First-principles data

Crystal & Symmetry & System & Method & Remark & Result & experiment \\
\hline
Li$_{4}$FeH$_{6}$ & R$\bar{3}$c & - & r²SCAN+rVV10 & - & G-modulus 34 GPa; Young's modulus of elasticity 78 GPa & - \\
sodium metaaluminate & Ia$\bar{3}$d & - & DFT (r2SCAN) & - & crystallographic density D$_{x}$ 2.39 g cm⁻³; E$_{coh}$ 5.32 eV/atom & NaAlO2 (β, Pna21): density 2.74 g/cm³ \\
Ag$_{3}$PSe$_{4}$ & Pmn2$_{1}$ & temperature: 600, bands: hse06, doping: 21 & Boltzmann transport with scattering in proportion to the density of states (r²SCAN's bands fitted to HSE06's, with spin-orbit coupling) & - & Seebeck coefficient at 600 K and a hole concentration of 10²¹ cm⁻³ with a scattering rate proportional to the density of states 75 μV/K & - \\
PtBe$_{4}$Al & P$\bar{6}$m2 & - & DFT (r2SCAN) & - & crystallographic density D$_{x}$ 6.50 g cm⁻³; E$_{hull}$ (compound itself excluded from the hull) 122 meV per atom; E$_{coh}$ 4.44 eV/atom; DOS(E$_{F}$) 0.12 per eV per atom & - \\
TiGaSi & Cmcm & - & DFT (r2SCAN) & - & formation enthalpy -0.5 eV/atom & - \\
YAG (yttrium aluminum garnet) & - & (100)-oriented surface & DFT (r2SCAN) & may be polar & E$_{surf}$ 2.6 J/m2 & - \\
KSbS$_{2}$ & C2/c & - & a fit to the RPA's screening (on r²SCAN's bands) & - & inverse screening radius 1.19 Å⁻¹ & - \\
zircon-type hafnium orthosilicate & - & temperature: 300 & Boltzmann equation in r²SCAN & - & average lattice thermal conductivity at 300 K from the Boltzmann transport equation with r2SCAN 20.30 W/mK; lowest principal lattice thermal conductivity at 300 K from the phonon Boltzmann equation with r2SCAN force constants 19.39 W/mK; ratio of largest to smallest principal lattice thermal conductivity at 300 K from the phonon Boltzmann equation at the r²SCAN level 1.14; mean relative phonon linewidth at 300 K (BTE, r2SCAN) 1.00 %; wave-like tunneling fraction of the lattice thermal conductivity at 300 K from the Boltzmann transport equation with r2SCAN 1.60 % & thermal conductivity 13.3 W/(m K) (polycrystal, 97.6% dense, 303 K, laser flash and hot disk) \\
ZnCN2 & I-4m2 & - & r²SCAN+rVV10 & - & bulk modulus 94 GPa & - \\
SrCaSn$_{2}$O$_{6}$ & R3 & - & DFT (r2SCAN) & - & bulk modulus 129 GPa & - \\
Bi$_{2}$Te & P$\bar{3}$m1 & - & r²SCAN, from the Fermi surface & - & mean plasma frequency 10.15 eV & - \\
Mg$_{3}$NiO$_{4}$ & R$\bar{3}$m & temperature: 300 & Boltzmann equation in r²SCAN+U & - & mean relative phonon linewidth at 300 K (BTE, r2SCAN+U) 0.90 %; coherence fraction κ$_{C}$/κ$_{L}$ at 300 K (r2SCAN+U, BTE) 2.03 % & - \\
AgCuAl2Se4 & I-42m & - & hybrid DFT (HSE06) & - & mean atomic volume 23 Å³ per atom & - \\
GaAsO4 & I41md & - & hybrid DFT (HSE06) & - & calculated direct gap E$_{g}$^dir 2.39 eV & - \\
Hg$_{4}$Sb$_{2}$ONF$_{12}$ & F$\bar{4}$3m & - & r²SCAN+rVV10 & - & spin polarization P of the electric current (P < 0 for minority spin) 0.00 %; root mean square Fermi velocity 6.01 10⁵ m/s; ω$_{p}$,min over all directions 2.34 eV; ρλ product 56.5 10⁻¹⁶ Ω m²; resistivity–mean free path product along the most favorable axis 56.5 10⁻¹⁶ Ω m²; ρ$_{0λ}$ along the worst transport axis 56.5 10⁻¹⁶ Ω m² & - \\
NaMgBr3 & Pnma & (120) surface & DFT (r2SCAN) & - & E$_{surf}$ 0.2 J/m2 & - \\
Ba$_{2}$OsO$_{6}$ & Fm$\bar{3}$m & - & hybrid DFT (HSE06) & - & calculated direct gap E$_{g}$^dir 2.28 eV; calculated E$_{g}$^SOC 2.20 eV & - \\
L12 Cu3Al & Pm-3m & - & DFT (r2SCAN) & - & smallest principal value of ħω_p 9.02 eV; median-to-maximum ratio of the plasma frequencies along the three principal axes 1; negative of the ratio of the real to the imaginary part of the permittivity at 633 nm 5.17; reflectance R at λ = 633 nm 89 %; difference in %R between polarizations (λ = 633 nm) 0 points & - \\
BaNd2MnO5 & I4/mcm & - & r²SCAN+U & - & crystallographic density D$_{x}$ 6.85 g cm⁻³; E$_{hull}$ (compound itself excluded from the hull) 15 meV per atom & - \\
Ta3AlC2 & R3m & - & DFT (r2SCAN) & - & bulk modulus 237 GPa & - \\
Ti$_{3}$CdN & Pm$\bar{3}$m & - & DFT (r2SCAN) & - & mean atomic volume 14 Å³ per atom & - \\
K$_{2}$GeH$_{2}$ & P$\bar{1}$ & - & DFT (r2SCAN) & - & formation enthalpy -0.1 eV/atom & - \\
G-lanthanum pyrosilicate & P2$_{1}$/c & - & DFT (r2SCAN) & - & crystallographic density D$_{x}$ 4.69 g cm⁻³; E$_{hull}$ (compound itself excluded from the hull) 5 meV per atom; E$_{coh}$ 6.86 eV/atom & density 4.71 g/cm³ (type G (pseudo-orthorhombic, P21/n), powder, X-ray density) \\
BeZn$_{8}$As$_{6}$ & Cmm2 & temperature: 300 & hybrid DFT (HSE06) & - & isotopically pure mean κ$_{L}$ at 300 K (HSE06, BTE) 1.61 W/mK; four-phonon scattering fraction for heat-carrying phonons at 300 K (BTE, HSE06) 7.6 %; mean free path above which phonons carry half of the heat at 300 K (Boltzmann transport, HSE06) 33.7 nm & - \\
Ba$_{2}$AgP & Fm$\bar{3}$m & (111)-oriented surface & r²SCAN+rVV10 & - & E$_{surf}$ 0.6 J/m2 & - \\
Zr$_{4}$Nb$_{4}$Ni & Cmcm & - & DFT (r2SCAN) & - & formation enthalpy 0.0 eV/atom & - \\
Ti$_{5}$Ge$_{2}$N$_{8}$ & Cmmm & (210)-oriented surface & DFT (r2SCAN) & - & E$_{surf}$ 1.4 J/m2 & - \\
Mg$_{3}$Mn$_{5}$O$_{4}$(BO$_{3}$)$_{4}$ & P1 & - & r²SCAN+U & - & G-modulus 66 GPa; Young's modulus of elasticity 169 GPa & - \\
HfSnS$_{2}$ & P6$_{3}$/mmc & - & r²SCAN+rVV10 & the magnetic order is undecided & magnetic moment per atom 0.2 μB/atom & - \\
LiSc$_{2}$O$_{3}$ & P$\bar{3}$m1 & - & PBEsol with the coupling to phonons & - & linear specific heat coefficient 6.31 mJ/(mol K²) & - \\
Sc3GaN & Pm-3m & (100) surface & DFT (r2SCAN) & - & E$_{surf}$ 1.5 J/m2 & - \\
Si3B11 & Cm & - & DFT (r2SCAN) & - & mean atomic volume 10 Å³ per atom & - \\